With r²SCAN, we obtain for CuNbO3 (C2/m) an energy of formation of -2.14 eV/atom. With r2SCAN+rVV10, we obtain for CsSnF3 (Cmcm) a density of 4.50 g/cm³ and a cohesive energy of 4.11 eV/atom. Calculations on Na5LiO2S (P4/mmm) with r2SCANh yield a theoretical band gap of 2.60 eV. Calculations on CuAlP2Se6 (P-31c) (start: r²SCAN) with G₀W₀@r2SCAN yield a least direct gap by G0W0 from r2SCAN of 1.44 eV and an excess of the least direct gap over the band gap by G0W0 from r2SCAN of 0.05 eV. With HSEsol, we obtain for Cs2Pt3Se4 (Fmmm) an energy of formation of -0.89 eV/atom. Calculations on CdBr2 (Pnnm) with r²SCAN yield a theoretical band gap of 2.51 eV. Experimentally, CdBr2 (R-3m) has a band gap of 4.5 eV. Calculations on Mn2RuO4 (P41) with r²SCAN yield a density of 5.88 g/cm³, an energy above competing phases of 92 meV/atom and a cohesive energy of 5.09 eV/atom. With r2SCANh, we obtain for Ag2BeSiS4 (I-4) a theoretical band gap of 3.39 eV. Calculations on NaCaPt2As2 (Pmc21) with r²SCAN yield a density of 7.99 g/cm³, a cohesive energy of 4.22 eV/atom and a states at Fermi level of 0.343 per eV per atom. Calculations on GaMo4Se8 (Imm2) with PBE yield a net moment of 0.08 μB/atom. With r2SCAN+rVV10, we obtain for ordered Cs0.5K0.5SnI3 (Cm) a volume of 45.0 Å³/atom. With r²SCAN, we obtain for YRe4B4 (P42/n) a density of B p states at the Fermi level of 0.044 per eV per atom of any kind. With HSEsol, we obtain for Ag2ZnGeS4 (I-42m) a theoretical band gap of 1.68 eV. When it is measured, the band gap is 2.5 eV (tetragonal). With r2SCAN+rVV10, we obtain for HgAu2S2 (P41212) an energy of formation of -0.14 eV/atom. Calculations on ThMnNiSi2 (P42/mmc) with r²SCAN yield a net moment of 0.68 μB/atom. With r2SCAN+rVV10, we obtain for Tl2CdGeTe4 (I-42m) a density of 7.24 g/cm³, an energy above competing phases of -14 meV/atom and a cohesive energy of 2.84 eV/atom. With r²SCAN, we obtain for LaBe2P2 (I4/mmm) a net moment of 0.00 μB/atom. Calculations on Rb2PtSe2 (Immm) with HSE06 yield a theoretical band gap of 2.06 eV. Calculations on Li2Pt2S5 (C2/m) with r2SCAN+rVV10 yield a volume of 17.7 Å³/atom. With r²SCAN, we obtain for RbMgCuC4 (I-4m2) a net moment of 0.00 μB/atom. Calculations on Hg3(AsO4)Br (P213) with HSE06 yield a theoretical band gap of 3.01 eV. With r²SCAN, we obtain for BaTa2O6 (P63/mcm) a volume of 15.6 Å³/atom. Calculations on CsAuF3 (I4/mcm) with r2SCAN+rVV10 yield a density of 6.73 g/cm³, an energy above competing phases of 66 meV/atom and a cohesive energy of 3.37 eV/atom. Calculations on KAl(BO3)F (P321) with r²SCAN yield a net moment of 0.00 μB/atom. With HSE06, we obtain for PbSn2Br6 (C2/m) a theoretical least direct gap of 3.17 eV. With r²SCAN, we obtain for BaHgO2 (R-3m) a volume of 23.8 Å³/atom. Experimentally, BaHgO2 (P6322) has a volume of 20.59 Å³/atom (diffraction). Calculations on Na2AcAuO2 (P-3m1) with r²SCAN yield a volume of 20.1 Å³/atom. With r2SCAN+rVV10, we obtain for SbSCl (Pnma) an energy of formation of -0.69 eV/atom. With r2SCAN+U+rVV10, we obtain for RbFeO2 (Pna21) a theoretical least direct gap of 3.66 eV. With r²SCAN, we obtain for Li7Rh (P-6m2) a theoretical band gap of 0.00 eV. With G₀W₀@r2SCAN, we obtain for orthorhombic perovskite NaMgH3 a theoretical excess of the least direct gap over the band gap by G0W0, before the exciton of 0.00 eV. Calculations on Li4Rh7As6 (Im-3m) with PBE yield a density of 7.71 g/cm³, a cohesive energy of 4.38 eV/atom and a states at Fermi level of 0.31 per eV per atom.